Zn3Ta2O8 (C2/c): theory against experiment

### Band gap
| source | value | notes |
|---|---|---|
| HSE | 5.46 eV | calculated |
| r2SCAN0 | 6.64 eV | calculated |
| DD-r2SCANH with spin-orbit coupling | 6.48 eV | calculated |
| QSGW with the vertex | 6.78 eV | calculated |
| GGA-PBEsol | 3.62 eV | calculated |
| QSGW | 7.14 eV | calculated |
| DD-RSH-CAM with spin-orbit coupling | 6.84 eV | calculated |
| r2SCANh | 5.29 eV | calculated |
| r2SCAN+rVV10 | 4.25 eV | calculated |
| r²SCAN | 4.26 eV | calculated |
| TASK | 5.07 eV | calculated |
| evGW0 | 6.14 eV | calculated |
| GW (G0W0@r2SCAN) | 5.81 eV | calculated |
| an optimally tuned hybrid with spin-orbit coupling | 6.21 eV | calculated |
| lab | 4.5 eV | powder, UV-Vis diffuse reflectance |

### Volume
| source | value | notes |
|---|---|---|
| the RPA on the volume (on r2SCAN's orbitals) | 12.3 Å³/atom | calculated |
| r2SCAN+rVV10 | 12.1 Å³/atom | calculated |
| GGA-PBEsol | 12.22 Å³/atom | calculated |
| r²SCAN | 12.24 Å³/atom | calculated |
| r2SCANh | 11.14 Å³/atom | calculated |
| r2SCAN0 | 12.1 Å³/atom | calculated |
| HSE | 12.37 Å³/atom | calculated |
| lab | 12.26 Å³/atom | diffraction |